Computed values

MoWS$_{4}$ (space group No. 187) was studied in PBE+D3(BJ) (remark: without LO-TO splitting), where its highest-frequency Γ mode without LO–TO splitting equals 467 cm-1.

LiTaO3 (space group R-3c) was studied in DFT (PBE) (remark: without LO-TO splitting), where its highest-frequency Γ mode without LO–TO splitting equals 884 cm-1.

When unstrained TiO2 (rutile, P42/mnm) is measured, the highest zone-centre phonon is 826 cm⁻¹ (Raman). Within DFT (PBE), rutile TiO2 (space group P42/mnm) (-1.5% biaxial strain in the (100) plane) (remark: without LO-TO splitting) is found to have a highest-frequency Γ mode without LO–TO splitting of 780 cm-1.

Experimentally, unstrained InAs (F-43m) has a highest zone-centre phonon of 216.3 cm⁻¹ (Raman line scan). indium monoarsenide (InAs) (space group No. 186) (constrained to the InSb lattice) was studied in DFT (PBE) (remark: without LO-TO splitting), where its highest-frequency Γ mode without LO–TO splitting equals 151 cm-1.

In experiments on MnTe (F-43m), the highest zone-centre phonon is 190 cm⁻¹ (film, 17 K, Raman scattering). Within vdW-DF-C09, manganese monotelluride (MnTe) (space group No. 194) (remark: not the ground state; without LO-TO splitting) is found to have a highest-frequency Γ mode without LO–TO splitting of 187 cm-1.

NiAg3 (space group P4/mmm) (-1.5% uniaxial strain along [110], other dimensions held) was studied in MACE-MPA-0 (machine-learned potential) (remark: without LO-TO splitting), where its highest-frequency Γ mode without LO–TO splitting equals 185 cm-1.

SrHfSe3 (space group Pm-3m) was studied in DFT (PBEsol) (remark: without LO-TO splitting), where its highest-frequency Γ mode without LO–TO splitting equals 229 cm-1.

L12 Pt$_{3}$Mn (space group No. 221) was studied in PET-OMat-S (machine-learned potential) (remark: without LO-TO splitting), where its highest-frequency Γ mode without LO–TO splitting equals 196 cm-1.